Simulation summary

InGa3Se4 (space group P21/m), sheet, 2 layers by r2SCAN+D4 => ionization potential 5.83 eV
BiSbSeTe₂ (space group R3m), two-dimensional (2D) nanosheet, 1L by PBEsol+D3(BJ) (remark: doubtful) => ionization potential 5.45 eV
LiCaN (space group Pnma), (010) surface, 5.4 Å film by TPSS => ionization potential 3.19 eV
GeBiSbTe4 (space group Pm), sheet, 2 layers by r²SCAN (remark: doubtful) => ionization potential 5.32 eV
YScInN3 (space group Imm2), (100) surface, 10.0 Å film by PBE0 => ionization potential 4.60 eV
t-tellurium(0001) surface, 5.9 Å thick film by HSE06+D3(BJ) => ionization potential 5.61 eV; vs measured: Te (P3121): ionisation energy 4.9 eV (photoemission threshold)
α-lead(II) oxide (space group P4/nmm), two-dimensional (2D) nanosheet, 3 ML by rev-vdW-DF2 => ionization potential 4.42 eV
Hg₂PBr(112̄0) surface (space group R3m), 6.5 Å thick film by LDA => ionization potential 5.54 eV
InBP₂(112̄0) surface (space group R3m), 7.3 Å thick film by GGA-PBE => ionization potential 4.98 eV
GaAlSb2 (space group R3m), (11-20) surface, 8.8 Å film by HSE => ionization potential 5.09 eV
Si (space group C2/m), (001) surface, 11.0 Å film, hydrogen-capped by LDA => ionization potential 5.09 eV
Hf₃Zr₂S₁₀ (space group C2/m), two-dimensional (2D) nanosheet, 1L by HSE06@PBE => ionization potential 6.95 eV
SnSiC2 (space group R3m), (11-20) surface, 10.0 Å film by LDA => ionization potential 5.29 eV
InAlO₃(112̄0) surface (space group R3m), 8.2 Å thick film by HSEsol => ionization potential 7.51 eV
GaAlNP (space group Cm), (010) surface, 7.0 Å film by PBE+D3 => ionization potential 4.89 eV
zinc tungstate, (001)-oriented film, around 7 angstroms thick, outermost oxygen swapped out for selenium by GGA-PBE => ionization potential 4.74 eV
In₄Se₃S (space group Pmn2₁), two-dimensional (2D) nanosheet, 2 ML by PBE+D3(BJ) (remark: doubtful) => ionization potential 5.83 eV
ThOS (space group P4/nmm), (100) surface, 9.8 Å film by TPSS => ionization potential 4.88 eV
Pb₄SnTe₅(112̄0) surface (space group R3̄m), 9.1 Å thick film by r²SCAN => ionization potential 4.80 eV
zinc oxide(101̄0) surface, 11.4 Å thick film by PBE+D3 => ionization potential 5.84 eV; vs measured: ionisation energy 7.82 eV ((10-10) face)
SnGeSTe(112̄0) surface (space group R3m), 6.2 Å thick film by GGA-PBE => ionization potential 4.46 eV
chalcopyrite cadmium tin arsenide(110) surface, 4.3 Å thick film by GGA-PBEsol => ionization potential 5.28 eV
TiSiO4 (space group I41md), (110) surface, 8.8 Å film by GGA-PBE => ionization potential 7.75 eV
BaSnF4 (space group P4/nmm), sheet, 2 layers by rev-vdW-DF2 => ionization potential 5.78 eV
chalcopyrite copper gallium diselenide(110) surface, 6.0 Å thick film by RPBE => ionization potential 5.27 eV
SnGe₂SeTe₂(112̄0) surface (space group P3m1), 6.4 Å thick film by LDA (remark: doubtful: the cell's symmetry or starting geometry may have kept it from a lower structure) => ionization potential 4.87 eV
antifluorite sodium sulfide(110) surface (space group Fm3̄m), 9.3 Å thick film by revPBE+D3 => ionization potential 4.44 eV
cuprite cuprous oxide(111) surface, 9.8 Å thick film by vdW-DF-C09 => ionization potential 5.03 eV; vs measured: ionisation energy 5.78 eV ((111) face, 90 K, 6 eV laser photoemission)
InGaP₂(112̄0) surface (space group P3m1), 8.0 Å thick film by PBE+D3(BJ) => ionization potential 5.42 eV
Ge3Sn (space group P-3m1), (10-10) surface, 7.2 Å film, hydrogen-capped by HSE => ionization potential 4.81 eV
Bi3SbTe6, neutral Sb-on-Bi antisite (site 1 of 3) in a sheet, 20-atom cell by r²SCAN (remark: doubtful) => ionization potential 5.44 eV
ZrSiC₂(112̄0) surface (space group P6₃mc), 8.2 Å thick film by PBE0@PBE => ionization potential 4.38 eV